Calculated properties

SevenNet-l3i5 (machine-learned potential) predicts that tetragonal FePtNiCu in I4̄m2, tetragonal has an enthalpy of formation of -0.15 eV/atom. MVS gives tetragonal Zr₄Ag in I4/mmm, tetragonal a density of states within about 0.4 eV of the Fermi energy of 0.930 states/eV per atom. PBEsol predicts that rhombohedral Sc₄Ir₂CoNi in R3̄m, rhombohedral (m/n superlattice, m = 1, n = 1) has an elastic Debye temperature θ_D of 318.4 K. LDA predicts that tetragonal Sc₄Co₃Ga in P4/mmm, tetragonal has a magnetic moment of 0.00 μB/atom. In experiments on CoPt3 (Pm-3m), the ordered moment is 1.64 μB (for Co, polarized neutron diffraction). MVS gives cubic CoPt₃ in Pm3̄m, cubic a density of states within about 0.4 eV of the Fermi energy of 1.017 states/eV per atom, a spin polarization P close to the Fermi level of -62.01 % and a highest spin magnetic moment among all atomic sites of 2.225 Bohr magnetons. r²SCAN gives SrCaNi2Sn2Ge4 in Amm2 (1 + 1 superlattice) a ρ_calc of 6.266 g/cm³, a mean NN distance of 2.597 angstrom, an a of 6.330 angstrom, a unit-cell parameter b of 6.344 angstrom, a lattice constant c of 10.20 angstrom and a mean separation ⟨d⟩ between strontium and its 17 closest neighbors of 3.419 angstrom. WC gives YInCO in P63mc (remark: doubtful: it includes the strain energy of another functional's geometry) an enthalpy of formation of -1.24 eV/atom. In the lab, Lu2O3 (I213) shows a volume of 13.94 Å³/atom (diffraction). MACE-MPA-0 (machine-learned potential) gives A-type Lu2O3 in P-3m1 a volume of 12.7 Å^3/atom. PET-OMat-S (machine-learned potential) predicts that rhombohedral Pt₆SnPb in R3̄m, rhombohedral (m/n superlattice, m = 2, n = 2) has a Hill-averaged shear modulus G_H of 43.98 GPa, a polycrystalline Young's modulus (Hill) of 122.0 GPa, a ν_H of 0.387, a polycrystalline P-wave velocity of 3.627 km s⁻¹, a v_t (polycrystal) of 1.559 km s⁻¹ and an elastic Debye temperature θ_D of 203.3 K. HSE06 gives orthorhombic Cu₃Ag₃Al₂ in Pmm2, orthorhombic (m/n superlattice, m = 1, n = 1) an enthalpy of formation of -0.06 eV/atom. PET-OMAD-S (machine-learned potential) gives rhombohedral W₂Pd₄CdAu in R3̄m, rhombohedral (m/n superlattice, m = 1, n = 1) a B_0 of 191 GPa. PBEsol gives tetragonal MnCoRu₄Sb₂ in P4/mmm, tetragonal (m/n superlattice, m = 2, n = 2) (remark: not the ground state) a density of states within about 0.4 eV of the Fermi energy of 1.020 states/eV per atom, a spin polarization P close to the Fermi level of -7.20 % and a highest spin magnetic moment among all atomic sites of 3.300 Bohr magnetons. r²SCAN predicts that tetragonal La₂ZrTiSi₂ in P4̄m2, tetragonal has a density of states within about 0.4 eV of the Fermi energy of 1.107 states/eV per atom. revPBE0 gives tetragonal AgCuCdSnS₄ in I4̄, tetragonal a median optical transition energy of 6.499 eV. HISS predicts that orthorhombic CoPdGe₂ in Pmc2₁, orthorhombic (m/n superlattice, m = 1, n = 1) has a calculated band-gap energy of 0.00 eV. PBEsol predicts that triclinic Al₃Ga₃N₃P₂As in P1, triclinic (m/n superlattice, m = 2, n = 2) has a volume of 15.3 Å^3/atom.